Computed values

1. InLiO in P4/mmm: DFT-r2SCAN atomic volume 13.3 Å³ per atom
2. indium aluminum oxide InAlO$_3$ in R3m, uniaxial strain ε = +1.6% along [0001]: SevenNet-l3i5+D3(BJ) (machine-learned potential) energy difference ΔE with respect to the unstrained lattice 2.095 meV per atom, axial stress under uniaxial loading (tensile positive) 3.811 GPa
3. L12 Pd$_3$Ti: PET-OMat-S (machine-learned potential) atomic volume 15.1 Å³ per atom; vs experimental value: volume = 13.94 Å³/atom (diffraction)
4. lead tin titanium oxide Pb$_3$SnTi$_2$O$_9$ in P4mm: SevenNet-l3i5 (machine-learned potential) modulus of rigidity (Hill average) 19.77 GPa, VRH Young's modulus 53.88 GPa, stiffness matrix element C11 169.7 GPa, stiffness matrix element C12 85.35 GPa, stiffness matrix element C13 47.86 GPa, stiffness matrix element C33 47.74 GPa
5. intermetallic FeCoGa$_2$ in P4/mmm: DFT-PBEsol atomic volume 11.5 Å³ per atom
6. CaLi5 in P6/mmm: DFT-PBEsol atomic volume 24.4 Å³ per atom
7. tantalum molybdenum selenide TaMoSe$_4$ in P$\bar{6}$m2: rev-vdW-DF2 atomic volume 21.3 Å³ per atom
8. strontium hafnium tin oxide Sr$_2$HfSnO$_6$ in Fm$\bar{3}$m: DFT-HSE06 calculated lowest direct band-gap energy E$_{dir}$ 5.453 eV
9. zirconium titanium nitride ZrTiN$_2$ in P$\bar{6}$m2: DFT-PBEsol formation enthalpy -1.83 eV/atom
10. Mo$_2$W$_2$BP in P2$_1$: PET-MAD-S 1.6 (machine-learned potential) atomic volume 14.0 Å³ per atom
11. MnGeSeTe in R3m: DFT-PBE (remark: not the ground state) formation enthalpy -0.26 eV/atom
12. BaCaHfTiO6 in F-43m: DFT-r2SCAN average electron effective mass 0.68 m₀
13. titanium niobium nitride TiNbN$_2$ in P4/mmm, uniaxial strain ε = +1% along [110]: DFT-PBE calculated E$_g$ 0.00 eV
14. intermetallic FePtNi$_2$ in R$\bar{3}$m: SevenNet-l3i5 (machine-learned potential) atomic volume 12.5 Å³ per atom
15. Cu$_6$P$_3$As in R$\bar{3}$m: DFT-PBEsol formation enthalpy 0.11 eV/atom
16. B2 LuMg in Pm-3m: PET-MAD-S 1.6 (machine-learned potential) (remark: without LO-TO splitting) top zone-centre optical mode 220 cm^-1
17. NbTaAl$_2$N$_4$O$_2$ in P1, +1% equibiaxial strain in (001): DFT-PBE maximum first-shell bond length around aluminum 1.916 angstrom, relative change in the (001) interplanar spacing -1.046 %
18. TiHf$_2$GeSi$_4$ in Pm, uniaxially strained by +2.4% along [010], zero transverse strain: DFT-PBE DOS near E$_F$ (about ±0.2 eV) 0.473 states/eV per atom, energy difference ΔE with respect to the unstrained lattice 5.780 meV per atom, axial stress under uniaxial loading (tensile positive) 4.428 GPa
19. molybdenum(IV) telluride (MoTe$_2$), free-standing 2D crystal: DFT-r2SCAN work function 4.54 eV
20. indium gallium aluminum phosphide InGa$_2$AlP$_4$ in P$\bar{4}$m2, uniaxial strain ε = +3% along [001]: GW (G0W0@PBEsol) calculated lowest direct band-gap energy E$_{dir}$ 2.053 eV
21. In$_4$SbP$_3$ in P$\bar{4}$3m: r2SCAN+D3(BJ)-ATM average electron effective mass 0.04 m₀
22. InTe in P63/mmc, -3.6% biaxial strain in the (0001) plane, other dimensions held: PBE+D3(BJ) average distance from each atom to its closest neighbor 2.789 angstrom, shortest In nearest-neighbour distance 2.758 angstrom, maximum first-shell bond length around indium 2.820 angstrom
23. platinum nickel silicide PtNi$_3$Si$_4$ in Pm, biaxially strained by -1.5% in the (001) plane, cell otherwise fixed: DFT-PBEsol calculated E$_g$ 0.00 eV
24. WMoS2Te2 in Cm, +1.5% biaxial strain in the (100) plane: DFT (LDA) calculated E$_g$ 0.70 eV